Computed values

| formula | symmetry | case | functional | remark | result | observed |
|---|---|---|---|---|---|---|
| TaNbMo₂S₈ | Pm | -3.6% uniaxial strain along [010], other dimensions held | r²SCAN+rVV10 | - | theoretical band gap 0.00 eV | - |
| PbTiO3 | R3m | - | PBEsol | - | length of lattice vector a 5.561 Å; length of lattice vector c 6.897 Å; ρ 8.174 g/cc; mean NN distance 1.996 Å; minimum first-shell coordination distance d_min of O 1.868 Å; maximum distance from O to its first-shell neighbors 2.102 Å | PbTiO3 (P4mm): density = 7.78 g/cm³ (ceramic) |
| SnGe₄SeTe₄ | R3m | +2.4% biaxial strain in the (0001) plane, other dimensions held | rVV10 | doubtful | effective mass of electrons 0.26 m_e | - |
| ZrS2 | Fm-3m | - | PBE | - | min. optical phonon freq. at Γ (imag. as negative) 137.4 cm^-1 | - |
| WMoO₆ | Pmm2 | +1% biaxial strain in the (010) plane | PBE | doubtful: the gap is so narrow that the bands may be inverted | effective mass of electrons 0.23 m_e | - |
| Ga₅AlN₆ | R3 | - | GW (G₀W₀@PBEsol) | - | theoretical band gap 3.57 eV | - |
| W₂Sn₂S₇Se | Pm | - | PBE+D3(BJ) | - | formation energy per atom -0.39 eV per atom | - |
| Pd | - | at 6 GPa | r2SCAN | - | electronic density of states near the Fermi level (within about 0.2 eV) 2.006 states/eV per atom; mean Fermi velocity ⟨vF⟩ 3.030 10⁵ m/s; melting point 1842 K | Pd (cubic, Fm-3m) at ambient pressure: melting point = 1552 °C |
| SbTaN₂O | Fmmm | - | LDA | - | effective mass of electrons 0.21 m_e | - |
| Cd₆S₃Se₂Te | Cm | -1% uniaxial strain along [001] | PBE+D4 | - | effective mass of electrons 0.09 m_e | - |
| NaSrIn₃P₄ | P4̄3m | - | PET-OMAD-S+D3(BJ) (machine-learned potential) | without LO-TO splitting | ω_max(Γ) 378 cm^-1 | - |
| MnP-type NiGe | - | -1.6% uniaxial strain along [100] | PBE | - | cell volume per atom 13.7 Å³/atom | unstrained NiGe (Pnma): volume = 13.40 Å³/atom (diffraction) |